Computed values

Crystal & Symmetry & System & Method & Remark & Result & observed \\
\hline
tetragonal HfZrGe2O8 & I-4 & Ga-for-Ge substitution (site 2 of 2), doped with 25% gallium & DFT-LDA & - & total spin magnetic moment of the cell 0.987 μB; max. atomic spin moment m_s 0.102 μB & - \\
tetragonal WMoO6 & P4mm & Ta-for-Mo substitution, substituted fraction x = 1/4 & WC & - & calculated largest eigenvalue gap in the neighborhood of the Fermi level 0.543 eV; calculated energy gap between occupied and unoccupied states 0.000 eV & - \\
chalcopyrite CuGaSe2 (1 1 0) & - & slab thickness = 5.9 Å & DFT-LDA & - & valence band maximum below the vacuum level 5.61 eV & - \\
monoclinic RbNa3Li4O4 & Pm & - & GGA-PBEsol & doubtful: the cell and its end members may not have kept one structure & RbLiO–NaLiO mixing energy (Pnma endmembers as reference) 40.41 meV/atom & - \\
monoclinic W2Mo2S5Se3 & Cm & - & rev-vdW-DF2 & - & V/N 18.9 Å³ per atom & - \\
ScTaC2 & R-3m & (11-20) surface, 4.8 Å film & GGA-PBEsol & - & vacuum work function 3.95 eV & - \\
tetragonal Bi2O2Se (1 0 1) & I4/mmm & slab thickness = 3.7 Å & HSE06+D3(BJ) & - & calculated E_g^dir 2.786 eV & - \\
orthorhombic HfZr3N4 & Imm2 & Cl-for-N substitution (next to 2 Hf and 4 Zr), doped with 25% chlorine & r²SCAN & - & density of electronic states g(E) within roughly 0.4 eV on either side of the Fermi level 0.371 states/eV per atom & - \\
BiSb & R3m & (11-20) surface, 8.9 Å film & PET-OMAD-S (machine-learned potential) & - & surface formation energy 0.37 J/m² & - \\
rhombohedral In2S3 & R-3m & freestanding sheet, layer number N = 1 & revPBE+D3 & - & EA 5.54 eV & - \\
Cu (0 0 1) & - & slab thickness = 14.3 Å & GGA-PBEsol & - & surface formation energy 1.77 J/m² & Cu (Fm-3m): mean surface energy 1.65 J/m² (solid-vapour) \\
rhombohedral NaAgTiWO6 & R3 & - & GGA-PBEsol & - & calculated band-gap energy 1.46 eV & - \\
tetragonal Ga3AsSb2 (1 0 0) & I-4m2 & slab thickness = 8.4 Å & PET-OMat-S+D3(BJ) (machine-learned potential) & - & surface formation energy 0.68 J/m² & - \\
monoclinic Pb2SO5 & C2/m & - & GGA-PBE & - & V/N 16.6 Å³ per atom & volume 15.61 Å³/atom (diffraction) \\
monoclinic Ga4Al2P5As & Cm & Sn-for-Ga substitution (site 1 of 4), doped with 25% tin & rSCAN & - & calculated largest eigenvalue gap in the neighborhood of the Fermi level 1.127 eV; calculated energy gap between occupied and unoccupied states 0.000 eV & - \\
CuCl & - & film, in (110) orientation,, roughly 9 angstroms thick & GGA-PBEsol & - & valence band maximum below the vacuum level 5.26 eV & - \\
LiAgBi2O6 & R3 & - & PBEsol+D3(BJ) & - & calculated band-gap energy 0.00 eV & - \\
trigonal CaZn2As2 (10-11) & P-3m1 & slab thickness = 9.7 Å & GGA-PBEsol & - & EA 3.94 eV & - \\
monoclinic Ta2WMoS8 & Cm & - & DFT-LDA & - & density of electronic states g(E) within roughly 0.4 eV on either side of the Fermi level 0.410 states/eV per atom & - \\
tetragonal LaSn2Pb & P4/mmm & - & PET-OMat-S (machine-learned potential) & - & V/N 28.9 Å³ per atom & - \\
orthorhombic LiNO2 & Imm2 & - & SevenNet-l3i5 (machine-learned potential) & - & V/N 10.8 Å³ per atom & - \\
tetragonal KCu4S3 & P4/mmm & P-for-S substitution (8-fold site), substituted fraction x = 1/12 & GGA-PBEsol & - & unit-cell edge length a 3.836 Å; unit-cell parameter c 9.048 Å; ⟨d⟩ from the doped site to its 8 NNs 2.317 Å; change in average atomic volume 0.472 % & - \\
monoclinic Bi2Sb2STeSe4 & Pm & freestanding sheet, 2-layer-thick film & HSE06@PBE & - & calculated E_g^dir 0.713 eV & - \\
hexagonal Sc2OSSe & P6_3mc & - & GGA-PBEsol & doubtful & static relative permittivity 24.3 & - \\